Simulation summary

| formula | space group | case | method | remark | result | measured |
|---|---|---|---|---|---|---|
| Ag | R3̄m, no. 166 | - | r2SCAN+rVV10, for its lowest face | - | surface energy 1.20 J/m²; work function 4.45 eV | Ag (Fm-3m): work function 4.3 eV (bulk) |
| RuSbTe | Pnma | (211) surface | r2SCAN | perhaps lowered by a distortion | surface energy 0.70 J/m² | - |
| AgBa₄F₄LiNa₂Te₄ | P4̄m2, no. 115 | - | r2SCAN+rVV10 | - | shear modulus 21 GPa; Young's modulus 54 GPa | - |
| AlGa₁₅O₄₀SiSn₇ | Pm, no. 6 | - | r2SCANh | - | density 5.78 g/cm³ | - |
| double perovskite La₂MgO₆Ti | - | - | HSE06 | - | calculated least direct gap 5.01 eV; calculated band gap with spin-orbit coupling 4.99 eV; density 6.10 g/cm³; energy above competing phases -7 meV/atom | - |
| Al₃CrO₆ | P2₁/m, no. 11 | - | r2SCAN+U | - | shear modulus 103 GPa; Young's modulus 265 GPa | - |
| K₃NaO₆Sn₄ | R3, no. 146 | - | HSE06 | - | calculated least direct gap 1.62 eV; calculated band gap with spin-orbit coupling 1.51 eV | - |
| CaGe2O5 | Pbam | gap: HSE06, wavelength: 589, thickness: 500 | r2SCAN | - | calculated Kane energy of the transition across the least direct gap 0.00 eV | - |
| AlGaNb | Imm2, no. 44 | (110) face | r2SCAN | - | surface energy 1.21 J/m² | - |
| KN₆Y₂Zr₃ | P3̄m1, no. 164 | - | r2SCAN+rVV10 | - | net moment 0.00 μB per atom | - |
| Ga₂GeRb | I4/mmm, no. 139 | - | r2SCAN+rVV10 | - | net moment 0.00 μB per atom | - |
| Bi₃Pd | R3̄m, no. 166 | non-spin-polarized | r2SCAN | - | energy of formation -0.11 eV per atom | - |
| BiK₂STe | P1̄, no. 2 | - | DD-r2SCANH with spin-orbit coupling | - | excess of the least direct gap over the band gap by DD-r2SCANH 0.03 eV | - |
| Ba₂Cu₄GaNiSr₂ | P2₁/m, no. 11 | - | a learned potential, on a structure that the potential relaxed and DFT didn't | - | volume by a learned potential, on a structure that it relaxed and DFT didn't 26.76 Å³ per atom; formation energy by a learned potential, on a structure that it relaxed and DFT didn't -0.085 eV per atom; energy above rivals by a learned potential, on a structure that it relaxed and DFT didn't 65 meV per atom | - |
| CrNaO₁₂V₄ | P1̄, no. 2 | - | r2SCAN+U | - | net moment 0.00 μB per atom | - |
| Al₃Co₄Zn | Im3̄m, no. 229 | - | r2SCAN | - | density 7.03 g/cm³; energy above competing phases 50 meV/atom; cohesive energy 4.26 eV/atom; states at Fermi level 0.25 per eV per atom | - |
| aragonite-type CO₃Pb | - | - | r2SCAN | - | volume 13.5 Å³ per atom | volume 13.50 Å³/atom (diffraction) |
| AgLuS₂ | R3̄m, no. 166 | - | HSE06 | - | calculated band gap 3.09 eV | - |
| BeGdO₄Sc | Pnma, no. 62 | - | r2SCAN | - | bulk modulus 173 GPa | - |
| InMg₆Se₇Te₇Zn₇ | R3, no. 146 | (101̄7) face | r2SCAN | - | surface energy 0.48 J/m² | - |
| L10 HgPt | - | (101) face | r2SCAN | - | surface energy 0.88 J/m² | - |
| CeO₆PtRa₂ | P6₃/mmc, no. 194 | - | r2SCAN+U | - | volume 16.2 Å³ per atom | - |
| LiOs₅Ta₄ | C2/m, no. 12 | (310) face | r2SCAN | - | work function 4.47 eV | - |
| Al₇Li₃Mg₂Sb₄Te₈ | P1, no. 1 | - | r2SCAN+rVV10 | - | net moment 0.00 μB per atom | - |
| AlLu₃N | Pm3̄m, no. 221 | (210) face | r2SCAN | - | work function 3.41 eV | - |
| AgCsHfSSe₂ | P2₁/m, no. 11 | - | a fit to the RPA's screening (on r2SCAN's bands) | - | inverse range of the screening 1.24 Å⁻¹ | - |
| Mo₂O₃₆Sc₁₇TaTc | P1, no. 1 | - | HSE06 | - | calculated band gap 2.31 eV | - |
| Nb₆O₂₆Ti₅Zn | P2/m, no. 10 | (001) face, on: cation | r2SCAN | - | adsorption energy of NH3 on a metal or metalloid ion -0.97 eV | - |
| Be₃Ni | Pmma, no. 51 | (100) face | r2SCAN | on the second side of (100), nearest to Be | energy of H2S's fragments side by side in r2SCAN -1.54 eV | - |
| La₃O₇Sb | Cmcm, no. 63 | - | r2SCAN | - | volume 15.0 Å³ per atom | - |
| NiIn3 | Cm | - | r2SCAN | - | shear modulus 37 GPa; Young's modulus 96 GPa | - |
| cubic perovskite RbMgF3 | Pm-3m | - | HSE06 | - | calculated least direct gap 9.73 eV | - |